Calculated properties

Compound	Symmetry	Theory	Bulk elastic modulus [GPa]	experiment
Sc2GaAlTe6	Cm, monoclinic	DFT-r2SCAN	44	-
MgNb2O6	Pbcn, orthorhombic	DFT-r2SCAN	150	-
BaCHF2	P-1, triclinic	r2SCAN+rVV10	53	-
NaGdRu3Si2As	P4/nmm, tetragonal	DFT-r2SCAN	101	-
LiMg6Zn3Be3ScS14	Pm, monoclinic	DFT-r2SCAN	74	-
YNb2O6	Pmc21	DFT-r2SCAN	157	-
Nb3C2O2	R-3m, rhombohedral	DFT-r2SCAN	108	-
HgF2	P63mc, hexagonal	r2SCAN+rVV10	82	HgF2 (Fm-3m): bulk modulus = 94.4 GPa (powder, high-pressure X-ray diffraction)
NiCoO2	C2/m, monoclinic	DFT-r2SCAN	199	-
Zn3BeO4	Pmn21, orthorhombic	DFT-r2SCAN	166	-
BiRh2Te3	P-3m1, trigonal	r2SCAN+D4	60	-
Ba2SrCa2Si2N6	C2/c, monoclinic	DFT-r2SCAN	91	-
Sr2BN2Br	R-3m, rhombohedral	DFT-r2SCAN	49	-
GaIrV2O8	C2/m, monoclinic	r2SCAN+U	111	-
NiAl2O4	Fd-3m	DFT-r2SCAN	211	-
ScPd4Cd3	I4/mmm, tetragonal	DFT-r2SCAN	127	-